First-principles data

MACE-MPA-0 (machine-learned potential) predicts that W2Co3PtNi2 (space group Pmm2) has a bulk modulus of 250 GPa.

r2SCAN predicts that Ti2V3Rh (space group R-3m) has a bulk modulus of 185 GPa.

MACE-MPA-0 (machine-learned potential) predicts that NaCaIrH6 (space group P4/nmm) has a bulk modulus of 44 GPa.

MACE-MPA-0 (machine-learned potential) predicts that Li2O (space group P4_2/mnm) has a bulk modulus of 63 GPa. Experiment gives Li2O (antifluorite (alpha), Fm-3m) a bulk modulus of 75 GPa (powder XRD under pressure).

MACE-MPA-0 (machine-learned potential) predicts that KBiHf2O6 (space group R3) has a bulk modulus of 99 GPa.

r2SCAN gives Lu2CrAlO6 (space group P4/mmm) (remark: not the ground state) a bulk modulus of 222 GPa.

PET-OMat-S (machine-learned potential) gives Ca2Sb3AsP2 (space group P1) a bulk modulus of 38 GPa.

SevenNet-0 (machine-learned potential) predicts that LiAgIn2Se4 (space group Aem2) has a bulk modulus of 32 GPa.

PBEsol gives CrPt4Ni3 (space group I4/mmm) a bulk modulus of 251 GPa.

PBEsol predicts that Ru4Rh2NiAl7 (space group C2/m) has a bulk modulus of 212 GPa.

PBEsol gives Hf8Ru3Pd (space group P4/mmm) a bulk modulus of 158 GPa.

PET-OMat-S (machine-learned potential) gives Ta2MnOs (space group P4/mmm) a bulk modulus of 253 GPa.

PBEsol predicts that Mg4SSeTe2 (space group P-4m2) has a bulk modulus of 43 GPa.

PET-OMat-S (machine-learned potential) gives In3Al2P4As (space group Imm2) a bulk modulus of 65 GPa.

r2SCAN predicts that PtPd2In (space group P4/mmm) has a bulk modulus of 181 GPa.

PBEsol predicts that Ba2Ag4InGe3 (space group P-4m2) has a bulk modulus of 64 GPa.

PET-OMat-S (machine-learned potential) predicts that MoPd3Si5 (space group P3m1) has a bulk modulus of 129 GPa.

PET-OMAD-S (machine-learned potential) gives Pt4In3Sn (space group Fmmm) (on the lattice of Pt4In3Ga) (remark: doubtful: this method may have relaxed the cell to another structure than the given one) a bulk modulus of 189 GPa.

PET-OMat-S (machine-learned potential) predicts that Lu2Co2O3Se2 (space group I4/mmm) (remark: not the ground state) has a bulk modulus of 89 GPa.

PBEsol predicts that MgCrMn2B4 (space group Pmmm) has a bulk modulus of 197 GPa.

PBEsol gives Pt3Pd2Cu (space group P-3m1) a bulk modulus of 242 GPa.

EAM (force field) gives TaPt2 (space group Fd-3m) a bulk modulus of 188 GPa.

HSE06 gives NbRh4Al (space group F-43m) (in the NbCo4Al lattice) a bulk modulus of 658 GPa.

PBEsol predicts that Zr3TiIn2C2 (space group P3m1) has a bulk modulus of 130 GPa.